Calculated properties

| Compound | Space group | System | Functional | Remark | Result | observed |
|---|---|---|---|---|---|---|
| monoclinic Al6TaTi | C2/m | - | DFT (PBEsol) | - | smallest first-neighbour distance of titanium 2.682 Å; longest center-to-vertex distance in the Ti coordination polyhedron 2.875 Å | - |
| monoclinic CoMn2NiP2 | P21/m | [001]–[010] shear strain: +4.5% | vdW-DF-cx | - | electronic density of states near the Fermi level (within about 0.4 eV) 0.602 states/eV per atom; spin polarization around the Fermi energy -38.42 %; maximum atom-resolved spin moment 2.463 μB | - |
| monoclinic ordered Hf0.25Zr0.75O2 | C2/c | - | DFT (PBE) | - | total-energy difference E − E(ordered P-4m2) -0.156 meV/atom | - |
| orthorhombic Nb2O5 | Cmmm | ε_[001] = -1%, uniaxial | DFT (PBEsol) | - | longest center-to-vertex distance in the Nb coordination polyhedron 2.222 Å; mean transverse strain ε_trans 0.080 % | - |
| GaAlS3 | Cc | -0.75% biaxial strain in the (001) plane | r2SCAN meta-GGA | - | mh* (harmonic average over directions) 1.391 m₀; strain energy Es 0.713 meV/atom; average in-plane normal stress (+ tensile, − compressive) -0.584 GPa | - |
| WMoSe4 | P-6m2 | on the lattice of WMoS4 | PBE+D3(BJ) | without LO-TO splitting | ω_max(Γ) 367 cm-1 | - |
| B2 CuZn | - | -2.4% (110) biaxial strain | DFT (PBEsol) | - | volume per atom 12.0 A^3/atom | unstrained CuZn (Pm-3m): volume 12.77 Å³/atom (diffraction) |
| orthorhombic GeN4Si2 | Imma | +0.8% (001) biaxial strain | SevenNet-0 (machine-learned potential) | without LO-TO splitting | ω_max(Γ) 882 cm-1 | - |